Simulation summary

According to B3LYP, awaruite (FeNi3) has a lattice constant a of 3.594 Å. In experiments on FeNi3 (Pm-3m), a = 3.552 Å (ordered Cu3Au type).

At the r2SCAN+D3 level, zinc-blende CdSe (space group F-43m) shows a lattice constant a of 6.101 Å. Measurements on it find a = 6.082 Å (zincblende, 300 K).

According to PBE+U, Na7Co2O6 (space group C2/c, No. 15) has a lattice constant a of 14.699 Å, a lattice parameter b of 5.826 Å, a c of 10.686 Å and a lattice angle β of 105.19 deg.

According to r2SCAN, tetragonal Na3PS4 (space group P-421c) has a lattice constant a of 6.925 Å and a c of 7.114 Å. Experimentally, Na3PS4 (P-421c) has a = 6.956, c = 7.088 Å (tetragonal, powder XRD).

At the PBE level, cubic Cs2SnBr6 shows a lattice constant a of 11.252 Å. In the lab, it shows a = 10.77 Å (powder, diffraction).

According to r2SCAN+D4, CsInCl3 (space group I4/m) has a lattice constant a of 16.982 Å and a c of 11.045 Å.

At the PBE level, B2 FeAl shows a lattice constant a of 2.875 Å. In the lab, FeAl (Pm-3m) shows a = 2.89 Å (simple cubic).

According to rev-vdW-DF2, β-GaS (space group P63/mmc) has a lattice constant a of 3.611 Å and a c of 15.579 Å. In experiments on it, a = 3.57, c = 15.4 Å (hexagonal).

According to optB88-vdW, Zn3In2S6 (space group P3m1, No. 156) has a lattice constant a of 3.898 Å and a c of 18.413 Å. As measured, it has a = 3.87, c = 18.9 Å (X-ray diffraction).

At the SCAN level, Ce2O3 (space group P-3m1) shows a lattice constant a of 3.858 Å and a c of 6.050 Å. Measurements on Ce2O3 (P-3m1) find a = 3.888, c = 6.069 Å (hexagonal La2O3 type).

At the OFR2 level, alpha-Ti (space group P6_3/mmc, No. 194) shows a lattice constant a of 2.917 Å and a c of 4.619 Å. Experimentally, it has a = 2.95, c = 4.65 Å (α (hcp)).

According to rVV10, PtHg2 (space group P4/mmm) has a lattice constant a of 4.853 Å and a c of 3.023 Å. When it is measured, a = 4.675, c = 2.918 Å (PtHg2 type, tetragonal).

According to revTPSS, Bi2CdS4 (space group C2/m) has a lattice constant a of 13.113 Å, a lattice parameter b of 3.984 Å, a c of 14.710 Å and a lattice angle β of 116.10 deg. When it is measured, a = 13.12, b = 3.986, c = 14.623 Å (single crystal, 296.2 K, single-crystal X-ray diffraction, on the paper's own axes).

According to r2SCAN0, C14 ScFe2 (space group P63/mmc) has a lattice constant a of 5.149 Å and a c of 8.286 Å. Experimentally, ScFe2 (P63/mmc) has a = 4.954, c = 8.104 Å (powder, energy-dispersive XRD at zero pressure).

At the HSE06+D3 level, SrFe2As2 (space group I4/mmm, No. 139) shows a lattice constant a of 3.925 Å and a c of 12.670 Å. As measured, it has a = 3.929, c = 12.317 Å (ThCr2Si2 type, single crystal, 250 K, single-crystal x-ray diffraction).

According to vdW-DF3-opt2, Pb4Ga4GeS12 (space group P-42_1c, No. 114) has a lattice constant a of 12.746 Å and a c of 6.066 Å. Experiment gives Pb4Ga4GeS12 (P-421c) a = 12.673, c = 6.128 Å.

According to PBEsol, α-MoO3 (space group Pnma, No. 62) has a lattice constant a of 15.549 Å, a lattice parameter b of 3.676 Å and a c of 3.868 Å. When it is measured, a = 13.864, b = 3.698, c = 3.958 Å (powder X-ray diffraction, on the paper's own axes).

According to PBE, RbPb2Br5 (space group I4/mcm, No. 140) has a lattice constant a of 8.565 Å and a c of 15.344 Å. When it is measured, a = 8.43, c = 14.5 Å (K3_4).

According to rVV10, TeCl4 (space group C2/c, No. 15) has a lattice constant a of 16.747 Å, a lattice parameter b of 10.440 Å, a c of 14.948 Å and a lattice angle β of 116.79 deg.

According to r2SCANh, Pd has a lattice constant a of 3.906 Å. Experimentally, Pd (Fm-3m) has a = 3.89 Å (cubic).

According to rev-vdW-DF2, NdScO3 (space group Pnma, No. 62) has a lattice constant a of 5.803 Å, a lattice parameter b of 8.013 Å and a c of 5.576 Å. In the lab, NdScO3 (Pnma) shows a = 5.777, b = 8.007, c = 5.581 Å (diffraction, on the paper's own axes).

At the revPBE level, green phase BaDy2CuO5 shows a lattice constant a of 12.318 Å, a lattice parameter b of 5.736 Å and a c of 7.317 Å. Measurements on it find a = 12.206, b = 5.673, c = 7.136 Å (diffraction, on the paper's own axes).

According to r2SCAN0, Cs2AgInCl6 double perovskite (space group Fm-3m) has a lattice constant a of 10.501 Å. In experiments on Cs2AgInCl6 (Fm-3m), a = 10.469 Å (213 K, diffraction).

According to vdW-DF-cx, AlB2-type YB2 has a lattice constant a of 3.286 Å and a c of 3.837 Å. Experimentally, it has a = 3.3 Å (AlB2 type).

According to optB88-vdW, wurtzite CdS has a lattice constant a of 4.178 Å and a c of 6.811 Å. When CdS (P63mc) is measured, a = 4.14, c = 6.71 Å (wurtzite, 300 K).

According to HSEsol, GaN has a lattice constant a of 3.161 Å and a c of 5.142 Å. Experiment gives it a = 3.189, c = 5.185 Å (300 K).

According to vdW-DF-cx, MgB4 (space group Pnma, No. 62) has a lattice constant a of 5.456 Å, a lattice parameter b of 4.399 Å and a c of 7.461 Å. In experiments on it, a = 5.464, b = 4.428, c = 7.472 Å (diffraction, on the paper's own axes).

At the PBE level, K3Cu3Th2S7 (space group Cmcm, No. 63) shows a lattice constant a of 4.072 Å, a lattice parameter b of 14.418 Å and a c of 24.725 Å.

At the PBE level, body-centered cubic V shows a lattice constant a of 2.996 Å. When it is measured, a = 3.028 Å (cI2).

According to PBE+D3, LaTi2Al20 (space group Fd-3m, No. 227) has a lattice constant a of 14.555 Å. In experiments on it, a = 14.771 Å (298 K, diffraction).

According to PBEsol, Na2O2 (space group P-62m) has a lattice constant a of 6.205 Å and a c of 4.443 Å. Experimentally, it has a = 6.22, c = 4.47 Å (hexagonal).

At the HSE06+D3 level, rocksalt HfC (space group Fm-3m, No. 225) shows a lattice constant a of 4.599 Å. Measurements on it find a = 4.64 Å (powder, X-ray diffraction).